DFT results

Formula	Symmetry	Case	Theory	Remark	Volume [Å³ per atom]	expt.
AlGaIn2SbP3	No. 1	-	r²SCAN	-	24.9	-
monoclinic Ag2CO3	-	-0.75% biaxial strain in the (010) plane	r²SCAN	-	12.4	unstrained Ag2CO3 (P21/m): volume 12.57 Å³/atom (diffraction)
CaIrO3-type MgGeO3	-	-2% biaxial strain in the (010) plane	GGA-PBEsol	-	8.9	unstrained MgGeO3 (C2/c): volume 10.88 Å³/atom (293 K, diffraction)
RhMnTiGe	No. 216	-1.6% biaxial strain in the (001) plane	HISS	-	12.7	-
Te4SbAs3I4	Cm	-	SevenNet-l3i5+D3(BJ) (machine-learned potential)	-	32.6	-
Mn2Ca3O5	No. 71	-	GGA-PBEsol	-	12.0	-
ordered TaGe0.25Si1.75	No. 99	-	HSE	-	14.7	-
BiEr2Te	No. 166	-	r²SCAN	doubtful: the cell isn't fully relaxed	31.8	-
GaPdPt2	No. 123	-	r²SCAN	-	14.8	-
In2AsBi	No. 122	-	WC	-	33.2	-
CdCa3O4	No. 221	-	MACE-MPA-0 (machine-learned potential)	-	13.9	-
Cu2CdSnTe4	I-42m	-	r²SCAN	-	30.2	-
TlCaO6Br	No. 149	-	LDA	-	13.2	-
In2MnZnF6	Fm-3m	+1% biaxial strain in the (110) plane	r²SCAN	-	14.7	-
TlK2CsCl4	No. 10	-	B3PW91	-	36.0	-
Mg3Zn3GeO8	C2/m	-	LDA	-	9.9	-
Al2Ir3Sc	No. 123	-	PET-MAD-S 1.6 (machine-learned potential)	-	14.5	-
Be2CdS2Se	No. 44	-1.6% uniaxial strain along [100]	PET-OMAD-S (machine-learned potential)	-	17.7	-
Zn2Au2MgBa	No. 12	-	r2SCAN+D4	-	22.3	-
NbVAg8	Cmmm	-	r²SCAN	-	16.8	-
Na6K3As2P	No. 71	+1.5% biaxial strain in the (010) plane	GGA-PBEsol	-	24.5	-
OsSbS	No. 14	-	GGA-PBEsol	-	18.3	-
ZnV5	No. 65	-	PET-MAD-S 1.6 (machine-learned potential)	-	13.3	-
ordered Zn0.75Cd0.25O2	No. 148	-	GGA-PBEsol	-	10.2	-